1. baddeleyite-type titania (P2_1/c, No. 14): HSE volume 10 Å³ per atom; vs lab value: volume = 8.68 Å³/atom (diffraction)
2. D019 Fe3Sn (P6_3/mmc, No. 194), biaxial ε∥ = -2.4%, (0001) plane: MACE-MPA-0 (machine-learned potential) volume 14 Å³ per atom; vs lab value: unstrained Fe3Sn (P63/mmc): volume = 13.98 Å³/atom (diffraction)
3. C1 Nb1 Ru1 V1 (P-6m2, No. 187): GGA-PBEsol volume 12 Å³ per atom
4. Heusler TiFe2Sn (Fm-3m, No. 225): BEEF-vdW volume 14 Å³ per atom; vs lab value: volume = 13.96 Å³/atom (diffraction)
5. In1 Ir1 Mg1 Zr1 (F-43m, No. 216), biaxial ε∥ = +3%, (001) plane: GGA-PBEsol volume 18 Å³ per atom
6. Cd1 Pd7 (Fm-3m, No. 225), ε_[110] = -2.4%, uniaxial: HISS volume 15 Å³ per atom
7. YZr4O9 (P1): GGA-PBEsol volume 12 Å³ per atom
8. Mg1 Sb2 Sn2 (Cmc2_1, No. 36): MACE-MPA-0 (machine-learned potential) volume 29 Å³ per atom
9. C3 Mo2 Nb1 W3 (P3m1, No. 156): PET-MAD-S 1.6 (machine-learned potential) volume 13 Å³ per atom
10. Al1 As4 Ga1 Mg1 Sn1 (I-4, No. 82): r²SCAN volume 25 Å³ per atom
11. scheelite-type yttrium orthovanadate (I4_1/a, No. 88): r²SCAN+D3(BJ) volume 12 Å³ per atom; vs lab value: YVO4 (I41/amd): volume = 13.28 Å³/atom (diffraction)
12. Pt1 Te4 Ti1 (P-3m1, No. 164): HSE06+D3(BJ) volume 24 Å³ per atom
13. Ti3GaB (Pm-3m): r²SCAN volume 15 Å³ per atom
14. Sb1 Sc2 Sn1 (R-3m, No. 166): HSE volume 25 Å³ per atom
15. Lu2BiPO6 (R3m): r²SCAN (remark: doubtful: two programs disagree under PBEsol) volume 17 Å³ per atom
16. AlSiP (R3m), +1.5% biaxial strain in the (11-20) plane: LDA volume 21 Å³ per atom
17. TiSi2-type titanium digermanide: vdW-DF2 volume 18 Å³ per atom; vs lab value: volume = 15.97 Å³/atom (diffraction)
18. PdNiIn2 (P4/mmm): vdW-DF-cx volume 16 Å³ per atom
19. Ga3 Ge1 Mg6 Si2 (C2, No. 5): BEEF-vdW volume 20 Å³ per atom
20. As1 Ba1 Ca1 Cu2 P1 (C2/m, No. 12): MACE-MPA-0 (machine-learned potential) volume 22 Å³ per atom
21. Li1 Se2 Zr1 (P-3m1, No. 164), ε_[0001] = +0.75%, uniaxial: HSEsol volume 19 Å³ per atom
22. Mg1 O4 Zn3 (I-42m, No. 121), ε_[100] = +1%, uniaxial: GGA-PBEsol volume 12 Å³ per atom
23. AlB2-type zirconium diboride (P6/mmm, No. 191): TM volume 10 Å³ per atom; vs lab value: volume = 10.18 Å³/atom (diffraction)
24. B1 Cu2 Ga1 Te4 (I-4, No. 82), ε_[100] = -1%, uniaxial: GGA-PBEsol volume 24 Å³ per atom
25. Hf1 Lu1 N1 (P-6m2, No. 187): r²SCAN+SOC volume 17 Å³ per atom
26. zinc(II) selenide (R3m, No. 160), biaxial ε∥ = +2%, (0001) plane: HSE volume 24 Å³ per atom; vs lab value: unstrained ZnSe (F-43m): volume = 22.76 Å³/atom (diffraction)
27. rock-salt barium monoxide (Fm-3m, No. 225), biaxial ε∥ = +1%, (110) plane: LDA volume 21 Å³ per atom
28. Cd1 Pb1 S1 Te1 (Pmm2, No. 25): GGA-PBEsol volume 29 Å³ per atom
29. A15 Zr3Sn: PET-OMAD-S (machine-learned potential) volume 21 Å³ per atom; vs lab value: volume = 22.31 Å³/atom (diffraction)
30. Cu2 Ga1 Ti1 (P4/mmm, No. 123): GGA-PBEsol volume 13 Å³ per atom
31. Cd1 Na2 S3 Se1 Sn1 (Cm, No. 8): HSE volume 28 Å³ per atom
32. W8Hg (I4/mmm): GFN1-xTB (tight binding) volume 17 Å³ per atom